Calculations on rhombohedral Sr$_{2}$CdCu intermetallic in #160 with vdW-DF-cx yield an electronic density of states near the Fermi level (within about 0.2 eV) of 0.611 states/eV per atom, an average v$_{F}$ of 5.393 10⁵ m/s, an intraband plasma frequency ω$_{p}$ (isotropic average) of 4.345 eV, a free-carrier plasma energy in the ab plane of 4.450 eV, a Drude plasma energy ħω_p along the c axis of 4.128 eV and a direction-averaged resistivity scaling figure of merit (ρ$_{0λ}$) of 17.14 10⁻¹⁶ Ω m².

Calculations on B2 LuZn in Pm-3m with PBEsol yield an electronic density of states near the Fermi level (within about 0.2 eV) of 0.847 states/eV per atom, an average v$_{F}$ of 3.998 10⁵ m/s, an arithmetic mean of the Voigt and Reuss shear moduli of 41.91 GPa, a Young's modulus (Voigt–Reuss–Hill average) of 106.1 GPa, an elastic modulus C$_{11}$ of 109.0 GPa and an elastic modulus C$_{12}$ of 58.49 GPa.

Calculations on hexagonal iron lead silicide Fe$_{3}$PbSi$_{2}$ in #187 with r2SCAN+rVV10 yield an electronic density of states near the Fermi level (within about 0.2 eV) of 0.459 states/eV per atom, a spin polarization ratio near the Fermi energy of 10.36 % and a largest local magnetic moment (spin contribution) of 2.459 μ_B.

With r2SCAN, we obtain for cubic zinc lanthanum oxide ZnLa$_{3}$O in #221 (with the lattice vectors of MgLa$_{3}$O) (remark: doubtful) an electronic density of states near the Fermi level (within about 0.2 eV) of 0.655 states/eV per atom.

Calculations on NiMn in R-3m with r2SCAN yield an electronic density of states near the Fermi level (within about 0.2 eV) of 1.198 states/eV per atom, an average v$_{F}$ of 2.150 10⁵ m/s, a spin polarization ratio near the Fermi energy of -49.13 % and a largest local magnetic moment (spin contribution) of 3.415 μ_B.

Calculations on trigonal TiAuZn intermetallic in #164 (with the lattice vectors of TiRhZn) with r2SCAN yield an electronic density of states near the Fermi level (within about 0.2 eV) of 0.500 states/eV per atom, an intraband plasma frequency ω$_{p}$ (isotropic average) of 4.282 eV, a free-carrier plasma energy in the ab plane of 3.226 eV, a Drude plasma energy ħω_p along the c axis of 5.848 eV, a direction-averaged resistivity scaling figure of merit (ρ$_{0λ}$) of 13.29 10⁻¹⁶ Ω m² and an in-plane ρλ product of 21.54 10⁻¹⁶ Ω m².

With HSE06, we obtain for Au5Sn in R32 (+1.5% uniaxial strain along [0001]) an electronic density of states near the Fermi level (within about 0.2 eV) of 0.202 states/eV per atom, an energy difference ΔE with respect to the unstrained lattice of 1.316 meV per atom and a tension-positive uniaxial stress of 1.625 GPa.

With OFR2, we obtain for monoclinic HfTiSe$_{2}$Te$_{2}$ in #6 (under biaxial strain of +0.5% in the (100) plane) an electronic density of states near the Fermi level (within about 0.2 eV) of 0.300 states/eV per atom.

Calculations on Ti4AuInN2 in P-6m2 with optB88-vdW yield an electronic density of states near the Fermi level (within about 0.2 eV) of 0.576 states/eV per atom.

Calculations on hcp Co in P63/mmc (+1% uniaxial strain along [1-100]) with PBEsol yield an electronic density of states near the Fermi level (within about 0.2 eV) of 0.845 states/eV per atom, a spin polarization ratio near the Fermi energy of -61.70 %, a largest local magnetic moment (spin contribution) of 1.634 μ_B, an energy difference ΔE with respect to the unstrained lattice of 0.974 meV per atom and a tension-positive uniaxial stress of 3.054 GPa. When unstrained Co (P63/mmc) is measured, the ordered moment is 1.71 μB (powder, for Co).

Calculations on WPt3 in P63/mmc with PBEsol (remark: doubtful) yield an electronic density of states near the Fermi level (within about 0.2 eV) of 0.576 states/eV per atom.

With MS0, we obtain for tetragonal yttrium hafnium germanide YHfGe in #129 an electronic density of states near the Fermi level (within about 0.2 eV) of 0.730 states/eV per atom.

Calculations on tetragonal YRuGa$_{5}$ intermetallic in #123 with HSE06 yield an electronic density of states near the Fermi level (within about 0.2 eV) of 0.260 states/eV per atom, an arithmetic mean of the Voigt and Reuss shear moduli of 56.13 GPa, a Young's modulus (Voigt–Reuss–Hill average) of 140.9 GPa, an elastic modulus C$_{11}$ of 181.7 GPa, an elastic modulus C$_{12}$ of 30.68 GPa and an elastic modulus C$_{13}$ of 67.32 GPa.

With vdW-DF-C09, we obtain for cubic ScIrCu$_{6}$ intermetallic in #225 an electronic density of states near the Fermi level (within about 0.2 eV) of 0.480 states/eV per atom.

With r2SCAN, we obtain for Mn2CoSn in F-43m (+2% biaxial strain in the (111) plane) an electronic density of states near the Fermi level (within about 0.2 eV) of 0.185 states/eV per atom, an average v$_{F}$ of 9.080 10⁵ m/s, an energy difference ΔE with respect to the unstrained lattice of 9.413 meV per atom and a mean in-plane stress σ$_{∥}$ (positive = tensile) of 5.038 GPa.

Calculations on cubic copper thiophosphate (Cu$_{3}$PS$_{4}$) in #215 with r2SCAN yield an electronic density of states near the Fermi level (within about 0.2 eV) of 0.093 states/eV per atom.

With SCAN+rVV10, we obtain for trigonal Hf$_{2}$ZrSeTe$_{5}$ in #156 (pressure: 8 GPa) an electronic density of states near the Fermi level (within about 0.2 eV) of 0.285 states/eV per atom.

Calculations on Mg2ZnTe3 in P-3m1 with r2SCAN yield an electronic density of states near the Fermi level (within about 0.2 eV) of 0.118 states/eV per atom.

Calculations on tetragonal Hf$_{2}$MoAg intermetallic in #123 with r2SCAN yield an electronic density of states near the Fermi level (within about 0.2 eV) of 0.771 states/eV per atom and an average v$_{F}$ of 4.187 10⁵ m/s.

Calculations on orthorhombic hafnium molybdenum nitride Hf$_{2}$MoN$_{3}$ in #71 with SG4 yield an electronic density of states near the Fermi level (within about 0.2 eV) of 0.349 states/eV per atom.

With HISS+SOC, we obtain for tetragonal Ta$_{2}$Ni intermetallic in #129 (remark: doubtful: the k-mesh, or the interpolation on it, may be too coarse) an electronic density of states near the Fermi level (within about 0.2 eV) of 0.589 states/eV per atom.

With HSE06, we obtain for tetragonal Ta$_{2}$NbRu intermetallic in #123 (under biaxial strain of -2.25% in the (100) plane) an electronic density of states near the Fermi level (within about 0.2 eV) of 0.417 states/eV per atom, an average v$_{F}$ of 6.425 10⁵ m/s, an energy difference ΔE with respect to the unstrained lattice of 20.54 meV per atom and a mean in-plane stress σ$_{∥}$ (positive = tensile) of -8.586 GPa.

Calculations on tetragonal Ag$_{2}$La$_{3}$In intermetallic in #123 (with the lattice vectors of Mg$_{2}$La$_{3}$In) with PBEsol (remark: doubtful: the average over energy may be far from the value at the Fermi level itself, and can even change the other way) yield an electronic density of states near the Fermi level (within about 0.2 eV) of 1.146 states/eV per atom.

Calculations on tetragonal TiAg$_{2}$ intermetallic in #129 with HISS yield an electronic density of states near the Fermi level (within about 0.2 eV) of 0.407 states/eV per atom.

With r2SCAN, we obtain for cubic TaNb$_{2}$Ru intermetallic in #216 (with the lattice vectors of TaV$_{2}$Ru) an electronic density of states near the Fermi level (within about 0.2 eV) of 0.495 states/eV per atom, an average v$_{F}$ of 5.843 10⁵ m/s, an intraband plasma frequency ω$_{p}$ (isotropic average) of 6.528 eV and a direction-averaged resistivity scaling figure of merit (ρ$_{0λ}$) of 8.669 10⁻¹⁶ Ω m².

With BLYP, we obtain for L12 TiRh$_{3}$ (-3% axial strain in the [111] direction) an electronic density of states near the Fermi level (within about 0.2 eV) of 1.003 states/eV per atom, an average v$_{F}$ of 3.831 10⁵ m/s, an energy difference ΔE with respect to the unstrained lattice of 14.91 meV per atom and a tension-positive uniaxial stress of -10.79 GPa.

With SCAN, we obtain for tetragonal Ni$_{2}$WCu intermetallic in #123 an electronic density of states near the Fermi level (within about 0.2 eV) of 0.534 states/eV per atom and an average v$_{F}$ of 4.337 10⁵ m/s.

With HSE06, we obtain for NbZrN in P4/nmm an electronic density of states near the Fermi level (within about 0.2 eV) of 0.489 states/eV per atom.

With PBEsol, we obtain for hexagonal Pd$_{2}$AsTe in #187 an electronic density of states near the Fermi level (within about 0.2 eV) of 0.512 states/eV per atom, an average v$_{F}$ of 5.739 10⁵ m/s, an intraband plasma frequency ω$_{p}$ (isotropic average) of 5.912 eV, a free-carrier plasma energy in the ab plane of 5.771 eV, a Drude plasma energy ħω_p along the c axis of 6.186 eV and a direction-averaged resistivity scaling figure of merit (ρ$_{0λ}$) of 10.60 10⁻¹⁶ Ω m².

Calculations on ErFe2Si2 in I4/mmm (+2% (001) biaxial strain, out-of-plane dimension fixed) with MS-B86bl (remark: doubtful) yield an electronic density of states near the Fermi level (within about 0.2 eV) of 1.499 states/eV per atom, a spin polarization ratio near the Fermi energy of -58.52 % and a largest local magnetic moment (spin contribution) of 2.598 μ_B.

Calculations on monoclinic CsKO$_{2}$Cl in #8 (with the lattice vectors of CsRbO$_{2}$Cl) with SOGGA yield an electronic density of states near the Fermi level (within about 0.2 eV) of 1.870 states/eV per atom.

Calculations on tetragonal Sc$_{4}$Co intermetallic in #87 with BLYP yield an electronic density of states near the Fermi level (within about 0.2 eV) of 1.270 states/eV per atom.